[AM05] (110)-oriented ordered InTe0.5Se0.5 surface (space group P4/mmm), 15.3 Å film: workfunction = 4.24 eV
[DFT-PBEsol] (100)-oriented ordered PtGe0.5Si0.5 surface (space group Pmn21), 5.5 Å film: workfunction = 4.72 eV
[DFT (LDA)] (101)-oriented CaCo2As2 surface (space group I4/mmm), 11.2 Å film (remark: doubtful): workfunction = 4.80 eV
[DFT-PBE] PdSe2 (space group Pa-3), (001) surface, 9.4 Å film: workfunction = 4.85 eV; vs experimental value: PdSe2 (puckered pentagonal layered, Pbca): work function = 4.88 eV (film, 20 layers, Kelvin probe force microscopy)